compound, space group, case, theory, mean atomic volume [A^3/atom], measured
MnP-type nickel monogermanide, -, -, OFR2, 13, volume = 13.40 Å³/atom (diffraction)
orthorhombic Ba2GeS4, Ama2, -, r²SCAN, 29, Ba2GeS4 (Pnma): volume = 26.92 Å³/atom (diffraction)
tetragonal Y2AsN, P4/mmm, under 10 GPa, GGA-PBEsol, 18, -
IrGe, P213, -, HSE, 14, IrGe (Pnma): volume = 15.37 Å³/atom (diffraction)